{"compound": "LT-TiPtGe", "method": "r2SCAN meta-GGA", "calculated largest eigenvalue gap in the neighborhood of the Fermi level [eV]": 1.099, "calculated electronic gap between occupied and empty levels [eV]": 1.099}
{"compound": "InAlN2", "space_group": "Pmm2", "method": "r2SCAN meta-GGA", "calculated largest eigenvalue gap in the neighborhood of the Fermi level [eV]": 1.086, "calculated electronic gap between occupied and empty levels [eV]": 1.086, "expt.": "Al0.5In0.5N (alloy, wurtzite, P63mc): optical gap = 2.56 eV (film, sputtered on sapphire, degenerate n-type 10^20-10^21 cm-3, Burstein-Moss shifted)"}
{"compound": "LaVO4", "space_group": "P21/c", "method": "rVV10+U", "calculated largest eigenvalue gap in the neighborhood of the Fermi level [eV]": 3.977, "calculated electronic gap between occupied and empty levels [eV]": 3.977, "expt.": "band gap = 3.5 eV (monoclinic monazite, powder)"}
{"compound": "Mg3Pb4Se7", "space_group": "C2/m", "system": "neutral hydrogen interstitial defect, 42-atom cell", "method": "HSE06 hybrid DFT", "calculated largest eigenvalue gap in the neighborhood of the Fermi level [eV]": 1.403, "calculated electronic gap between occupied and empty levels [eV]": 0.000}
{"compound": "TaIrCoAl", "space_group": "R3m", "system": "germanium on the aluminum site, 1 in 8", "method": "r2SCAN meta-GGA", "calculated largest eigenvalue gap in the neighborhood of the Fermi level [eV]": 0.493, "calculated electronic gap between occupied and empty levels [eV]": 0.000}
{"compound": "spinel zinc gallate", "space_group": "Fd-3m", "method": "HSE06 hybrid DFT", "calculated largest eigenvalue gap in the neighborhood of the Fermi level [eV]": 4.409, "calculated electronic gap between occupied and empty levels [eV]": 4.409}
{"compound": "In2Ga2Al3P7", "space_group": "P1", "system": "neutral indium-on-gallium antisite (site 2 of 2), 28-atom cell", "method": "HSE06 hybrid DFT", "calculated largest eigenvalue gap in the neighborhood of the Fermi level [eV]": 2.212, "calculated electronic gap between occupied and empty levels [eV]": 2.212}
{"compound": "GeSi2", "space_group": "P-3m1", "system": "phosphorus on the germanium site (next to 4 Ge), 1 in 16", "method": "HSE06 hybrid DFT", "calculated largest eigenvalue gap in the neighborhood of the Fermi level [eV]": 0.545, "calculated electronic gap between occupied and empty levels [eV]": 0.000}
{"compound": "layered perovskite K2SrTa2O7", "system": "phosphorus on the oxygen site (site 1 of 3), 1 in 14", "method": "HSE06 hybrid DFT", "calculated largest eigenvalue gap in the neighborhood of the Fermi level [eV]": 1.354, "calculated electronic gap between occupied and empty levels [eV]": 0.000, "expt.": "undoped K2SrTa2O7 (I4/mmm): band gap = 3.8 eV (powder, diffuse reflectance)"}
{"compound": "scandium thiophosphate", "system": "2D sheet", "method": "HSE06 hybrid DFT", "calculated largest eigenvalue gap in the neighborhood of the Fermi level [eV]": 3.030, "calculated electronic gap between occupied and empty levels [eV]": 3.030}
{"compound": "HfGe2Si3N8", "space_group": "C2/m", "system": "tin on the silicon site (6-fold site), 1 in 6", "method": "HSE06 hybrid DFT", "calculated largest eigenvalue gap in the neighborhood of the Fermi level [eV]": 2.414, "calculated electronic gap between occupied and empty levels [eV]": 2.414}
{"compound": "Rb2ThSnS4", "space_group": "P2/m", "method": "HISS", "calculated largest eigenvalue gap in the neighborhood of the Fermi level [eV]": 2.176, "calculated electronic gap between occupied and empty levels [eV]": 2.176}
{"compound": "GaSF", "space_group": "Pnnm", "method": "DD-r²SCANH", "calculated largest eigenvalue gap in the neighborhood of the Fermi level [eV]": 5.701, "calculated electronic gap between occupied and empty levels [eV]": 5.701}
{"compound": "MgAgCl3", "space_group": "P-31m", "method": "HSE06 hybrid DFT", "calculated largest eigenvalue gap in the neighborhood of the Fermi level [eV]": 4.652, "calculated electronic gap between occupied and empty levels [eV]": 4.652}
{"compound": "CuV2F12", "system": "oxygen on the fluorine site (site 6 of 6) in a sheet, 8.33% O", "method": "HISS", "calculated largest eigenvalue gap in the neighborhood of the Fermi level [eV]": 2.861, "calculated electronic gap between occupied and empty levels [eV]": 2.861, "total spin magnetic moment of the cell [μ_B]": 2, "largest atomic spin magnetic moment [μ_B]": 1.285}
{"compound": "Ca4Bi2O", "space_group": "I4/mmm", "method": "HSEsol+SOC", "calculated largest eigenvalue gap in the neighborhood of the Fermi level [eV]": 0.856, "calculated electronic gap between occupied and empty levels [eV]": 0.856}